CuO (copper oxide) in P4₂/mmc, germanium on the copper site, 1 in 16; r²SCAN+SOC; mean density of states in a window of roughly ±0.4 eV centred on EF: 0.577 states/eV per atom
ZrTi₃S₄Se₄, atomically thin sheet; BLYP (remark: doubtful); E_vac − EF: 5.06 eV
intermetallic CoCuSn₂(101̄0) surface in P3̄m1, 10.3 Å film; GGA-PBEsol; mean density of states in a window of roughly ±0.2 eV centred on EF: 0.734 states/eV per atom
intermetallic TiRuNiAl in F4̄3m, neutral titanium antisite on the nickel site, 32-atom cell, from the pure elements; r²SCAN; formation enthalpy: 0.75 eV
MnGa₂O₄ (manganese gallium oxide) in C2/m, (1 1 0) face, 5.7 Å film; PET-OMat-S (machine-learned potential) (remark: not the ground state); surface formation energy: 0.71 J/m²
Nb₂SC MAX phase(112̄0) surface, 4.9 Å film; GGA-PBEsol; mean density of states in a window of roughly ±0.2 eV centred on EF: 0.496 states/eV per atom
In₅GaP₃As₃ in Cm, neutral indium vacancy (site 4 of 5), 36-atom cell; r²SCAN; calculated largest gap near EF: 0.680 eV; calculated electronic gap between occupied and empty levels: 0.000 eV
Ti₂Mn₃Si (titanium manganese silicide) in P6₃/mmc, (101̄0) face, 4.1 Å film; GGA-PBEsol; average nearest-neighbor distance: 2.347 Å; film thickness t from the outermost nuclear positions: 3.250 Å; shortest interatomic contact: 2.047 Å
Y₂FeC₂ (yttrium iron carbide) in C2/m, (0 0 1) face, 11.3 Å film; r²SCAN+rVV10; surface formation energy: 2.15 J/m²
GeSiN₂O in Cc; SCAN; median ħω of optical transitions: 10.52 eV
AgBO₂(1 1 0) surface in I4̄2d, 8.2 Å film; GGA-PBEsol; surface formation energy: 0.43 J/m²
intermetallic Y₃RhGa₃Sn₂ in P6̄2m; DFT-LDA (remark: doubtful: it includes the strain energy of another functional's geometry); enthalpy of formation: -0.78 eV/atom
CuPSe in Pnma; GGA-PBEsol; θD from elastic constants: 294.5 K
rock-salt GaAs in Fm-3m; HSE; V/N: 18.9 A^3/atom; vs measured: GaAs (F-43m): volume = 22.59 Å³/atom (diffraction)
intermetallic Sc₅IrZn₄ in P4/mmm, lutetium on the scandium site (site 1 of 3), 1 in 20; GGA-PBEsol; energy of substitution: 0.15 eV
TaNb2W2Si10 in Fmmm; vdW-DF2 (remark: doubtful: it includes the strain energy of another functional's geometry); enthalpy of formation: 0.05 eV/atom